DFT results

LiGaTe2 (lithium gallium ditelluride) [P-4m2, no. 115], neutral Te self-interstitial (Te_i), supercell of 32 atoms by PBEsol => calculated widest gap near the Fermi level 0.559 eV, calculated gap between filled and empty levels 0.559 eV; vs experimental value: undoped LiGaTe2 (chalcopyrite, I-42d): band gap = 2.31 eV
Li2HfWO6 (lithium hafnium tungsten oxide) [R3, no. 146] by LDA => calculated widest gap near the Fermi level 2.898 eV, calculated gap between filled and empty levels 2.898 eV
tetragonal barium tungsten oxide, Sr atom occupying a Ba lattice site (Sr_Ba), 1 in every 4 substituted by PBE0@PBE => calculated widest gap near the Fermi level 7.043 eV, calculated gap between filled and empty levels 7.043 eV
Al2SeS [P-6m2, no. 187], neutral S monovacancy (V_S), supercell of 32 atoms by LDA => calculated widest gap near the Fermi level 0.602 eV, calculated gap between filled and empty levels 0.602 eV
SnZrSSe3 [P3m1, no. 156] by r2SCAN+D3(BJ) => calculated widest gap near the Fermi level 0.871 eV, calculated gap between filled and empty levels 0.871 eV
K2GeAs2 [Ibam, no. 72], Se atom occupying an As lattice site (Se_As), 25% Se substitution by r2SCAN => calculated widest gap near the Fermi level 0.992 eV, calculated gap between filled and empty levels 0.000 eV
Al3GaO6 (aluminum gallium oxide) [R3, no. 146], neutral antisite Ga on the Al sublattice (Ga_Al) (site 2 of 3), supercell of 40 atoms by HSE06 => calculated widest gap near the Fermi level 6.630 eV, calculated gap between filled and empty levels 6.630 eV; vs experimental value: Al3GaO6 (alloy, R-3c): band gap = 7.88 eV (film, XPS energy-loss onset)
In4Se3S [P3m1, no. 156] by HSE06@PBE => calculated widest gap near the Fermi level 1.080 eV, calculated gap between filled and empty levels 1.080 eV
2H-WSe2 [P63/mmc], As substituting for Se, under +4.5% of biaxial strain in the (0001) plane, 1 in 16 by PBE+D3(BJ) => calculated widest gap near the Fermi level 0.237 eV, calculated gap between filled and empty levels 0.000 eV; vs experimental value: undoped WSe2 (P63/mmc): band gap = 1.2 eV (indirect)
InAl3O6 (indium aluminum oxide) [R3, no. 146], Si atom occupying an Al lattice site (Si_Al) (site 2 of 3), 1 in every 12 substituted by PBEsol => calculated widest gap near the Fermi level 3.388 eV, calculated gap between filled and empty levels 0.000 eV
Hf3ZrO8 (hafnium zirconium oxide) [Amm2, no. 38], neutral O monovacancy (V_O) (site 3 of 6), supercell of 24 atoms by HSE06@PBE => calculated widest gap near the Fermi level 3.647 eV, calculated gap between filled and empty levels 2.176 eV
YScInN3 (yttrium scandium indium nitride) [Cmmm, no. 65], neutral Y monovacancy (V_Y) (site 2 of 2), supercell of 24 atoms by LAK (remark: doubtful) => calculated widest gap near the Fermi level 0.652 eV
Mo4S3Te5 [Cm, no. 8] by HSE06 => calculated widest gap near the Fermi level 0.985 eV, calculated gap between filled and empty levels 0.985 eV
Mg8O7N [I4/mmm], far pair by PBEsol => calculated widest gap near the Fermi level 3.787 eV, calculated gap between filled and empty levels 0.000 eV
NaH2AlCO5 [Imma, no. 74], neutral C monovacancy (V_C), supercell of 40 atoms by WC => calculated widest gap near the Fermi level 3.490 eV, calculated gap between filled and empty levels 3.490 eV
Si2GeN4 [P1, no. 1] by HSE06 => calculated widest gap near the Fermi level 5.331 eV, calculated gap between filled and empty levels 5.331 eV